Computed values

crystal	symmetry	system	theory	average volume per atom [Å³/atom]	observed
monoclinic ordered Ge₀.₅Si₀.₅O₂	P2₁	-	DFT-PBEsol	15	-
K2MgF4	I4/mmm	-	DFT-PBE	15	-
hexagonal Mn₆SnBi	P-6m2	biaxial ε_∥ = -2%, (11-20) plane	DFT-PBE	14	-
K2TeOF4	Cmcm	-	DFT-PBEsol	17	volume 17.95 Å³/atom (diffraction)